First-principles data

rev-vdW-DF2 run on Ta10Nb (space group C2/m), (001) surface, 7.1 Å thick finished: calculated band gap = 0.00 eV
r²SCAN run on BaCu2HfSe4 (space group I222), (001) surface, 8.5 Å thick finished: calculated band gap = 2.12 eV
PBE0 run on Ba5Se3STe (space group Cm) (remark: doubtful: it includes the strain energy of another functional's geometry) finished: energy of mixing from Ba5Se4Te and Ba5S4Te in the I4/m structure = 2.590 meV/atom
PBEsol run on Sc2AlNbO7 (space group Cm), (010) surface, 13.3 Å thick finished: ionization potential = 6.32 eV
PBEsol run on Cu3AgTiTe4 (space group I222) finished: median energy of the optical transitions = 2.432 eV, energy of mixing from Cu4TiTe4 and Ag4TiTe4 in the I-42m structure = 3.900 meV/atom
PBEsol run on MnFe3Ni3 (space group R3m) (remark: doubtful) finished: density of states within about 0.4 eV of the Fermi level = 1.406 states/eV per atom, spin polarisation near the Fermi level = -21.51 %, largest spin moment on one atom = 2.106 μB
PET-OMat-S (machine-learned potential) run on Fe5CoPd2Pt2 (space group Pmm2) finished: shear modulus (Hill average) = 53.19 GPa, Young's modulus (Hill average) = 141.3 GPa, highest zone-centre vibration of the computed cell = 233.4 cm⁻¹, energy of mixing from Fe5CoPt4 and Fe5CoPd4 in the Pmmm structure = -3.914 meV/atom, Poisson's ratio (Hill average) = 0.328, longitudinal speed of sound in a polycrystal = 4.226 km/s
HSE06 run on Ni4Ag3In3 (space group P-3m1), Ga substituting for In (11-fold site), 1 in 9 finished: substitution energy = 0.02 eV
MACE-MPA-0 (machine-learned potential) run on delafossite CuAlO2 (space group R-3m) finished: volume = 10.3 Å³ per atom [measured: volume = 10.04 Å³/atom (diffraction)]
PBEsol run on Na4Ta3NbSe6Te2 (space group Cm) (remark: doubtful) finished: hole mass (harmonic mean over directions) = 0.532 m_e
LDA run on UNiB4 (space group I4/mmm) finished: density of states within about 0.4 eV of the Fermi level = 0.990 states/eV per atom, spin polarisation near the Fermi level = 20.42 %, largest spin moment on one atom = 0.658 μB
GAM run on SnSi10C (space group Pm), P substituting for Si (PSi) (site 10 of 10), on 1 of 40 sublattice sites finished: calculated gap between filled and empty levels = 0.000 eV
WC run on BaZn2Sb2 (space group I4/mmm) finished: density of states within about 0.4 eV of the Fermi level = 0.152 states/eV per atom
HSE06 run on Ta2WTiC4 (space group I-4m2) (remark: doubtful: it includes the strain energy of another functional's geometry) finished: formation energy = -0.61 eV per atom
HSE06 run on Cs2Cd2OSe2 (space group C2/m), (010) surface, 8.7 Å film finished: ionization potential = 4.84 eV
HSE06 run on Mg4IrPtIn2 (space group P-6m2) finished: calculated band gap = 0.00 eV
HSE06 run on Zr2InAl (space group P4/mmm), (110) surface, 6.5 Å film finished: density of states within about 0.2 eV of the Fermi level = 0.660 states/eV per atom
r²SCAN run on Ag3SeF2 (space group Immm), (010) surface, 10.3 Å thick finished: mean distance to the nearest neighbour = 2.420 Å, distance between the film's outermost nuclei = 8.595 Å, shortest distance between two atoms = 2.280 Å
PBEsol run on SnSi4Ge4C (space group P1) (remark: doubtful: the k-mesh, or the interpolation on it, may be too coarse) finished: lattice constant a = 3.786 Å, lattice constant b = 5.411 Å
PET-OMat-S (machine-learned potential) run on CaPtSn (space group P-62m), (10-10) surface, 19.1 Å thick finished: surface energy = 0.84 J/m²
LDA run on CsCl-type CsH (space group Pm-3m), (110) surface, 7.9 Å thick (remark: doubtful: it includes the strain energy of another functional's geometry) finished: surface energy = 0.25 J/m²
r²SCAN run on NiAuTe4 (space group P2/m), Al substituting for Au (AlAu), on 1 of 4 sublattice sites finished: density of states within about 0.4 eV of the Fermi level = 0.492 states/eV per atom
r2SCAN+SOC run on La2Ru2GeSi (space group P4mm), Al substituting for Si (AlSi), on 1 of 4 sublattice sites finished: density of states within about 0.4 eV of the Fermi level = 0.679 states/eV per atom
PBEsol run on Ba2F2BrI (space group P4mm), neutral H interstitial, 24-atom cell (remark: doubtful: two programs disagree under PBEsol) finished: largest spin moment on one atom = 0.582 μB